First-principles data

With r²SCAN, we obtain for the (001) surface of monoclinic HfO2 (P21/c) (5.3 Å film) a surface energy γ of 1.46 J/m².
Calculations on a sheet of CuAl2S4 (R3m) (2 layers) with PBE+D3(BJ) yield an energy of cleavage of 0.81 J/m².
With HSE06@PBE, we obtain for the (11-20) surface of GaAlN2 (P3m1) (4.8 Å film) a theoretical band gap of 2.71 eV.
With LDA, we obtain for RuCuAl4 (R-3m) a lattice parameter along the a axis of 4.047 Å and a cell length c of 20.12 Å.
Calculations on a Si dopant on a N site (Si_N) (site 2 of 2) in B3N2P (R32) (1/12 substitution) with HSE03 (remark: doubtful) yield a total magnetization of the cell of 0.996 Bohr magnetons.
Calculations on GaAl2N3(010) (Imm2) (d_slab = 9.4 Å) with HSE06@PBE yield an electron affinity of 3.07 eV.
Calculations on hexagonal close-packed La(10-10) (d_slab = 6.3 Å) with revPBE+D3(BJ) (remark: doubtful: it includes the strain energy of another functional's geometry) yield a surface energy γ of 1.12 J/m².
Calculations on SrMn2O4 (C2/c) with HSE06 yield a theoretical maximum gap around the Fermi energy of 3.836 eV, a theoretical electronic gap between occupied and empty levels of 3.836 eV and a maximum local spin moment of 3.226 Bohr magnetons.
Calculations on NbMoN2 (Imm2) with SevenNet-l3i5 (machine-learned potential) yield an E_form of -0.66 eV atom⁻¹.
Calculations on Cs2SnBr2I4(101) (I4/mmm) (d_slab = 20.5 Å) with HSE06@PBE yield a theoretical lowest direct band-gap energy E_dir of 1.302 eV. In the lab, Cs2SnBr2I4 (alloy, Fm-3m) shows an optical gap of 1.4 eV (film, UV-vis-NIR absorption edge).
With PBE, we obtain for Al2Cu(10-10) (P-3m1) (d_slab = 12.5 Å) a work function Φ of 4.10 eV.
Calculations on the (11-20) surface of Cs2TiCl3Br3 (R3m) (7.4 Å film) with PBEsol yield an average nearest-neighbor distance ⟨dNN⟩ of 2.649 Å, a z_max − z_min of the slab's atomic positions of 7.096 Å and a shortest interatomic contact of 2.279 Å.
With PBE, we obtain for a N dopant on an O site (N_O) in rutile IrO2 (1/16 substitution) a ΔE_sub of 1.73 eV.
With r²SCAN, we obtain for Sc3AlInN5 (Imm2) (remark: doubtful: it includes the strain energy of another functional's geometry) an E_form of -1.51 eV atom⁻¹.
Calculations on a W dopant on a Mo site (W_Mo) in MoGeSi (I4mm) (1/9 substitution) with PBEsol yield a DOS near EF (about ±0.4 eV) of 0.197 states/eV per atom.
With PBEsol, we obtain for CSi3(11-20) (P3m1) (d_slab = 5.1 Å) an average nearest-neighbor distance ⟨dNN⟩ of 1.974 Å, a z_max − z_min of the slab's atomic positions of 4.372 Å and a shortest interatomic contact of 1.797 Å.
Calculations on Si2CN4(100) (Aea2) (d_slab = 11.0 Å) with PBE yield an electron affinity of 2.70 eV.
With PBEsol, we obtain for a Fe dopant on a Ga site (Fe_Ga) (site 3 of 3) in In4Ga3As7 (Cm) (1/9 substitution) (remark: doubtful: the moment doesn't fit the electron count, so bands are partly filled on this k-mesh) a total magnetization of the cell of 3.222 Bohr magnetons and a maximum local spin moment of 2.702 Bohr magnetons.
Calculations on IrPt3Si4 (Pm) with r²SCAN yield a DOS near EF (about ±0.4 eV) of 0.215 states/eV per atom.
With HSE06@PBE, we obtain for CuPt-ordered InGaP2 a theoretical lowest direct band-gap energy E_dir of 1.222 eV. In the lab, InGaP2 (R3m) shows a band gap of 1.8 eV (CuPt-ordered, 298 K, spontaneously ordered sample, approximate value).
Calculations on MoMn(010) (Cmmm) (d_slab = 12.7 Å) with WC (remark: doubtful) yield a DOS near EF (about ±0.2 eV) of 1.084 states/eV per atom, a spin polarization around the Fermi energy of 28.17 % and a maximum local spin moment of 2.343 Bohr magnetons.
With PBE, we obtain for the (010) surface of NbPt2 (Immm) (4.0 Å film) a work function Φ of 5.41 eV.
Calculations on AuAl(001) (Pnma) (d_slab = 6.3 Å) with WC (remark: doubtful: it includes the strain energy of another functional's geometry) yield a surface energy γ of 1.46 J/m².
With AM05, we obtain for InAlO3 (C2/m) an atomic volume of 11.0 A^3/atom.
With PBEsol, we obtain for WGeSi(110) (I4mm) (d_slab = 6.9 Å) an average nearest-neighbor distance ⟨dNN⟩ of 2.541 Å, a z_max − z_min of the slab's atomic positions of 5.023 Å and a shortest interatomic contact of 2.485 Å.
With r²SCAN, we obtain for a Br dopant on a S site (Br_S) (site 1 of 3) in Ag2ZnSnS4 (Pmn21) (1/16 substitution) a lattice parameter along the a axis of 7.916 Å, a lattice parameter b of 7.166 Å, a cell length c of 6.635 Å, an average bond length at the dopant site (4 nearest neighbors) of 2.810 Å and a relative change in volume per atom of 2.433 %.
With PBEsol+D3(BJ), we obtain for Pb substituting for Mg in Au3Mg2 (P-3m1) (16.7% Pb) a DOS near EF (about ±0.4 eV) of 0.314 states/eV per atom.
Calculations on B1 AlN(001) (d_slab = 10.1 Å) with PBE yield an ionisation energy of 4.76 eV. Measurements on AlN (P63mc) find an ionisation energy of 9.5 eV (air-exposed epitaxial film, unchanged after sputter and anneal, synchrotron ARUPS).
With r²SCAN, we obtain for a Si dopant on a Bi site (Si_Bi) in a sheet of BiTeI (25% Si-doped, at an in-plane biaxial strain of +0.75%) (remark: doubtful) an electron affinity of 4.70 eV.
With PBEsol, we obtain for Cs substituting for K in K2MgZnF6 (I4/mmm) (1 in 6) (remark: doubtful: it includes the strain energy of another functional's geometry) a ΔE_sub of 0.47 eV.
With PET-OMAD-S (machine-learned potential), we obtain for a neutral C-on-Si antisite (C_Si) (site 1 of 2) in NbSi2C3 (P3m1) (pure-element reservoirs, 24-atom supercell) a formation enthalpy of 3.82 eV.
Calculations on a neutral Se-on-Ge antisite (Se_Ge) in GeSb2Se4 (R3m) (28-atom supercell) with rev-vdW-DF2 yield a theoretical electronic gap between occupied and empty levels of 0.092 eV.